First-principles data

When MgCoNi2C (magnesium cobalt nickel carbide) [#123] is calculated with SevenNet-0 (machine-learned potential), the bulk modulus is 140 GPa.
When ordered Si0.5Ge0.5 [#194] is calculated with GFN1-xTB (tight binding), the bulk modulus is 104 GPa.
We ran PBE on CdTe (cadmium telluride) and found that its bulk modulus is 35 GPa. Experiment gives it a bulk modulus of 42.4 GPa (cubic, 298 K).
When NaCl-type lanthanum nitride is calculated with PET-OMAD-S (machine-learned potential), the bulk modulus is 173 GPa. When it is measured, the bulk modulus is 135.5 GPa (powder, high-pressure XRD).
We ran MACE-MPA-0 (machine-learned potential) on AlSc2InN4 [I4/mmm] and found that its bulk modulus is 203 GPa.
We ran PBE on As2GaIn2N [#119] and found that its bulk modulus is 69 GPa.
We ran MACE-MPA-0 (machine-learned potential) on K5Sr2P3 [Fmmm] and found that its bulk modulus is 21 GPa.
We ran PBEsol on thortveitite-type yttrium pyrosilicate and found that its bulk modulus is 145 GPa. Measurements on Y2Si2O7 (γ, P21/c) find a bulk modulus of 112 GPa (ceramic).